Calculations on Zr2VCN2 (P-3m1) (on the lattice of Ti2VCN2) with SCAN (remark: doubtful) yield a DOS near E_F (about ±0.2 eV) of 0.321 states/eV per atom.

With revTPSS, we obtain for TeSe (P63mc) (remark: doubtful: it includes the strain energy of another functional's geometry) a ΔE_f of 0.34 eV/atom.

With PBEsol+U, we obtain for CuCrO2 (copper(I) chromite) (C2/m, #12) a conduction-band effective mass of 0.84 mₑ.

Calculations on ZrO2 (zirconium(IV) oxide) (Pbcn, #60) with PET-OMat-S (machine-learned potential) yield an average volume per atom of 12.7 A^3/atom. In the lab, ZrO2 (P21/c) shows a volume of 11.72 Å³/atom (diffraction).

Calculations on Ba4Zr3PbO12 (Im-3m, #229) with DFT (PBE) yield an average volume per atom of 15.6 A^3/atom.

With DFT (PBE), we obtain for TiMo3N4 (P2/m, #10) an average volume per atom of 10.0 A^3/atom.

With PBE+D3(BJ), we obtain for HfGeTe4 (Cmc21, #36) (under biaxial strain of +1.5% in the (010) plane) an average volume per atom of 28.5 A^3/atom. Experiment gives unstrained HfGeTe4 (Cmc21) a volume of 29.03 Å³/atom (290 K, diffraction).

Calculations on Ag2MnGeSe4 (I-42m, #121) with DFT (PBEsol) (remark: not the ground state) yield an average volume per atom of 20.6 A^3/atom.